Computed values

AuGaSSe (P3m1, No. 156) was studied in rev-vdW-DF2, where its C$_{44}$ equals 2.62 GPa.

Within SevenNet-l3i5 (machine-learned potential), Rb3NbO4 (I-42m) is found to have a C$_{44}$ of 9.83 GPa, a Voigt-Reuss-Hill Poisson ratio ν$_{VRH}$ of 0.377, a longitudinal sound speed in the polycrystalline material of 3.477 km/s, a transverse sound velocity v$_{t}$ of the polycrystalline aggregate of 1.546 km/s and a Debye characteristic temperature from elastic data of 177.5 K.

Within DFT-PBEsol, KSrHgSb (P-43m, No. 215) is found to have a C$_{44}$ of 18.59 GPa, a Voigt-Reuss-Hill Poisson ratio ν$_{VRH}$ of 0.210, a longitudinal sound speed in the polycrystalline material of 2.877 km/s, a transverse sound velocity v$_{t}$ of the polycrystalline aggregate of 1.744 km/s and a Debye characteristic temperature from elastic data of 179.8 K.

La$_{3}$Co$_{7}$Pd$_{2}$ (R-3m, No. 166) was studied in PET-OMat-S (machine-learned potential), where its C$_{44}$ equals 15.67 GPa, its Voigt-Reuss-Hill Poisson ratio ν$_{VRH}$ equals 0.397, its longitudinal sound speed in the polycrystalline material equals 3.835 km/s, its transverse sound velocity v$_{t}$ of the polycrystalline aggregate equals 1.584 km/s and its Debye characteristic temperature from elastic data equals 210.1 K.

CsK$_{5}$P$_{2}$ (P3m1, No. 156) was studied in PET-OMAD-S (machine-learned potential), where its C$_{44}$ equals 5.97 GPa, its Voigt-Reuss-Hill Poisson ratio ν$_{VRH}$ equals 0.297, its longitudinal sound speed in the polycrystalline material equals 3.178 km/s, its transverse sound velocity v$_{t}$ of the polycrystalline aggregate equals 1.707 km/s and its Debye characteristic temperature from elastic data equals 172.3 K.

Within SevenNet-l3i5 (machine-learned potential), AgMnSe$_{2}$ (R3m, No. 160) is found to have a C$_{44}$ of 9.88 GPa, a Voigt-Reuss-Hill Poisson ratio ν$_{VRH}$ of 0.411, a longitudinal sound speed in the polycrystalline material of 3.607 km/s, a transverse sound velocity v$_{t}$ of the polycrystalline aggregate of 1.401 km/s and a Debye characteristic temperature from elastic data of 167.3 K.

L12 titanium trialuminide was studied in DFT-r2SCAN, where its C$_{44}$ equals 87.62 GPa, its Voigt-Reuss-Hill Poisson ratio ν$_{VRH}$ equals 0.223, its longitudinal sound speed in the polycrystalline material equals 7.999 km/s, its transverse sound velocity v$_{t}$ of the polycrystalline aggregate equals 4.775 km/s and its Debye characteristic temperature from elastic data equals 631.4 K. Measurements on TiAl3 (I4/mmm) find a Poisson's ratio of 0.18. Measurements on TiAl3 (I4/mmm) find a Debye temperature of 681 K (single crystal, 295 K, from elastic constants, ultrasonic velocities).

Within PET-OMat-S (machine-learned potential), MnFe5Pd2 (I4/mmm) is found to have a C$_{44}$ of 61.53 GPa, a Voigt-Reuss-Hill Poisson ratio ν$_{VRH}$ of 0.357, a longitudinal sound speed in the polycrystalline material of 3.757 km/s, a transverse sound velocity v$_{t}$ of the polycrystalline aggregate of 1.771 km/s and a Debye characteristic temperature from elastic data of 252.2 K.

Within SevenNet-0 (machine-learned potential), Sr$_{4}$OSe$_{3}$ (P4/mmm, No. 123) is found to have a C$_{44}$ of 21.36 GPa, a Voigt-Reuss-Hill Poisson ratio ν$_{VRH}$ of 0.257, a longitudinal sound speed in the polycrystalline material of 4.206 km/s, a transverse sound velocity v$_{t}$ of the polycrystalline aggregate of 2.406 km/s and a Debye characteristic temperature from elastic data of 261.2 K.

Within PET-OMat-S (machine-learned potential), NaRhS$_{2}$ (P-3m1, No. 164) is found to have a C$_{44}$ of 24.81 GPa, a Voigt-Reuss-Hill Poisson ratio ν$_{VRH}$ of 0.283, a longitudinal sound speed in the polycrystalline material of 5.119 km/s, a transverse sound velocity v$_{t}$ of the polycrystalline aggregate of 2.814 km/s and a Debye characteristic temperature from elastic data of 355.0 K.

Within PET-MAD-S 1.6+D3(BJ) (machine-learned potential), KInI3 (R3) is found to have a C$_{44}$ of 7.20 GPa, a Voigt-Reuss-Hill Poisson ratio ν$_{VRH}$ of 0.343, a longitudinal sound speed in the polycrystalline material of 2.282 km/s, a transverse sound velocity v$_{t}$ of the polycrystalline aggregate of 1.117 km/s and a Debye characteristic temperature from elastic data of 107.1 K.

Within MACE-MPA-0+D3(BJ) (machine-learned potential), CaCdPH (R-3m, No. 166) is found to have a C$_{44}$ of 41.02 GPa, a Voigt-Reuss-Hill Poisson ratio ν$_{VRH}$ of 0.216, a longitudinal sound speed in the polycrystalline material of 4.945 km/s, a transverse sound velocity v$_{t}$ of the polycrystalline aggregate of 2.976 km/s and a Debye characteristic temperature from elastic data of 371.4 K.

Within MACE-MPA-0 (machine-learned potential), Mo$_{4}$CrSi$_{3}$ (I4/mcm, No. 140) is found to have a C$_{44}$ of 90.93 GPa, a Voigt-Reuss-Hill Poisson ratio ν$_{VRH}$ of 0.322, a longitudinal sound speed in the polycrystalline material of 7.170 km/s, a transverse sound velocity v$_{t}$ of the polycrystalline aggregate of 3.675 km/s and a Debye characteristic temperature from elastic data of 512.5 K.

Ta$_{8}$V (I4/mmm, No. 139) was studied in SevenNet-l3i5 (machine-learned potential), where its C$_{44}$ equals 15.44 GPa, its Voigt-Reuss-Hill Poisson ratio ν$_{VRH}$ equals 0.445, its longitudinal sound speed in the polycrystalline material equals 3.773 km/s, its transverse sound velocity v$_{t}$ of the polycrystalline aggregate equals 1.185 km/s and its Debye characteristic temperature from elastic data equals 153.6 K.

Within Stillinger-Weber (force field), Cd5ZnSe3Te3 (P3m1) is found to have a C$_{44}$ of 23.39 GPa, a Voigt-Reuss-Hill Poisson ratio ν$_{VRH}$ of 0.284, a longitudinal sound speed in the polycrystalline material of 3.783 km/s, a transverse sound velocity v$_{t}$ of the polycrystalline aggregate of 2.078 km/s and a Debye characteristic temperature from elastic data of 222.3 K.

Within DFT-HSE06, L12 ScIr$_{3}$ (2 GPa) is found to have a C$_{44}$ of 202.9 GPa, a Voigt-Reuss-Hill Poisson ratio ν$_{VRH}$ of 0.272, a longitudinal sound speed in the polycrystalline material of 5.251 km/s, a transverse sound velocity v$_{t}$ of the polycrystalline aggregate of 2.937 km/s and a Debye characteristic temperature from elastic data of 396.5 K.

Within MACE-MPA-0 (machine-learned potential), Zr$_{4}$NbN$_{4}$ (I4/m, No. 87) (using the Ti$_{4}$NbN$_{4}$ cell parameters) is found to have a C$_{44}$ of 119.2 GPa, a Voigt-Reuss-Hill Poisson ratio ν$_{VRH}$ of 0.346, a longitudinal sound speed in the polycrystalline material of 9.135 km/s, a transverse sound velocity v$_{t}$ of the polycrystalline aggregate of 4.428 km/s and a Debye characteristic temperature from elastic data of 670.1 K.

Within MACE-MPA-0 (machine-learned potential), BaPtIrGa$_{2}$ (I-4m2, No. 119) is found to have a C$_{44}$ of 40.85 GPa, a Voigt-Reuss-Hill Poisson ratio ν$_{VRH}$ of 0.323, a longitudinal sound speed in the polycrystalline material of 3.193 km/s, a transverse sound velocity v$_{t}$ of the polycrystalline aggregate of 1.634 km/s and a Debye characteristic temperature from elastic data of 196.2 K.

Sc$_{6}$AlN$_{7}$ (I4/mmm, No. 139) was studied in PET-OMat-S (machine-learned potential), where its C$_{44}$ equals 165.5 GPa, its Voigt-Reuss-Hill Poisson ratio ν$_{VRH}$ equals 0.192, its longitudinal sound speed in the polycrystalline material equals 9.763 km/s, its transverse sound velocity v$_{t}$ of the polycrystalline aggregate equals 6.028 km/s and its Debye characteristic temperature from elastic data equals 885.4 K.

Within PET-OMat-S (machine-learned potential), Ni5Si (P-62m) is found to have a C$_{44}$ of 48.52 GPa, a Voigt-Reuss-Hill Poisson ratio ν$_{VRH}$ of 0.368, a longitudinal sound speed in the polycrystalline material of 5.923 km/s, a transverse sound velocity v$_{t}$ of the polycrystalline aggregate of 2.708 km/s and a Debye characteristic temperature from elastic data of 412.4 K.

CdHgSe$_{2}$ (I-42d, No. 122) was studied in DFT-PBEsol, where its C$_{44}$ equals 22.05 GPa, its Voigt-Reuss-Hill Poisson ratio ν$_{VRH}$ equals 0.370, its longitudinal sound speed in the polycrystalline material equals 3.233 km/s, its transverse sound velocity v$_{t}$ of the polycrystalline aggregate equals 1.466 km/s and its Debye characteristic temperature from elastic data equals 160.9 K.

Ru$_{8}$Ga (I4/mmm, No. 139) was studied in MACE-MPA-0 (machine-learned potential), where its C$_{44}$ equals 176.2 GPa, its Voigt-Reuss-Hill Poisson ratio ν$_{VRH}$ equals 0.266, its longitudinal sound speed in the polycrystalline material equals 6.122 km/s, its transverse sound velocity v$_{t}$ of the polycrystalline aggregate equals 3.456 km/s and its Debye characteristic temperature from elastic data equals 473.2 K.

Within DFT-PBEsol, ScNiZnAl (F-43m) is found to have a C$_{44}$ of 74.51 GPa, a Voigt-Reuss-Hill Poisson ratio ν$_{VRH}$ of 0.312, a longitudinal sound speed in the polycrystalline material of 5.775 km/s, a transverse sound velocity v$_{t}$ of the polycrystalline aggregate of 3.017 km/s and a Debye characteristic temperature from elastic data of 412.8 K.

Within HSE12+SOC, B2 MgLa (Pm-3m) is found to have a C$_{44}$ of 37.27 GPa and a Voigt-Reuss-Hill Poisson ratio ν$_{VRH}$ of 0.227.

In$_{4}$P (P-3m1, No. 164) was studied in PET-MAD-S 1.6 (machine-learned potential), where its C$_{44}$ equals 5.09 GPa, its Voigt-Reuss-Hill Poisson ratio ν$_{VRH}$ equals 0.395, its longitudinal sound speed in the polycrystalline material equals 2.976 km/s, its transverse sound velocity v$_{t}$ of the polycrystalline aggregate equals 1.242 km/s and its Debye characteristic temperature from elastic data equals 142.2 K.

Within PET-OMat-S (machine-learned potential), Ti2Cu2GeSiSb2 (P-4m2) is found to have a C$_{44}$ of 44.61 GPa, a Voigt-Reuss-Hill Poisson ratio ν$_{VRH}$ of 0.326, a longitudinal sound speed in the polycrystalline material of 4.615 km/s, a transverse sound velocity v$_{t}$ of the polycrystalline aggregate of 2.347 km/s and a Debye characteristic temperature from elastic data of 304.1 K.

TiTaMoIr (F-43m, No. 216) was studied in DFT-r2SCAN, where its C$_{44}$ equals 99.70 GPa, its Voigt-Reuss-Hill Poisson ratio ν$_{VRH}$ equals 0.289, its longitudinal sound speed in the polycrystalline material equals 5.478 km/s, its transverse sound velocity v$_{t}$ of the polycrystalline aggregate equals 2.985 km/s and its Debye characteristic temperature from elastic data equals 396.1 K.

Within PET-MAD-S 1.6 (machine-learned potential), Pb$_{7}$SiC$_{4}$ (P3m1, No. 156) is found to have a C$_{44}$ of 4.70 GPa, a Voigt-Reuss-Hill Poisson ratio ν$_{VRH}$ of 0.378, a longitudinal sound speed in the polycrystalline material of 2.583 km/s, a transverse sound velocity v$_{t}$ of the polycrystalline aggregate of 1.146 km/s and a Debye characteristic temperature from elastic data of 132.7 K.

Within PET-OMat-S (machine-learned potential), SmZn$_{2}$Ge$_{2}$ (I4/mmm, No. 139) (remark: doubtful: it relaxed to a cell whose proportions differ from the given one's by over 8%) is found to have a C$_{44}$ of 4.05 GPa and a Voigt-Reuss-Hill Poisson ratio ν$_{VRH}$ of 0.405.

Within MACE-MPA-0 (machine-learned potential), AgRuNi2C (P4/mmm) is found to have a C$_{44}$ of 47.09 GPa, a Voigt-Reuss-Hill Poisson ratio ν$_{VRH}$ of 0.334, a longitudinal sound speed in the polycrystalline material of 5.403 km/s, a transverse sound velocity v$_{t}$ of the polycrystalline aggregate of 2.698 km/s and a Debye characteristic temperature from elastic data of 393.7 K.

PtNi2Ga (I-4m2) was studied in MACE-MPA-0 (machine-learned potential), where its C$_{44}$ equals 83.56 GPa, its Voigt-Reuss-Hill Poisson ratio ν$_{VRH}$ equals 0.355, its longitudinal sound speed in the polycrystalline material equals 4.669 km/s, its transverse sound velocity v$_{t}$ of the polycrystalline aggregate equals 2.213 km/s and its Debye characteristic temperature from elastic data equals 316.9 K.

Zr$_{2}$O (P-3m1, No. 164) was studied in PET-OMAD-S (machine-learned potential), where its C$_{44}$ equals 82.64 GPa, its Voigt-Reuss-Hill Poisson ratio ν$_{VRH}$ equals 0.284, its longitudinal sound speed in the polycrystalline material equals 6.154 km/s, its transverse sound velocity v$_{t}$ of the polycrystalline aggregate equals 3.377 km/s and its Debye characteristic temperature from elastic data equals 449.0 K.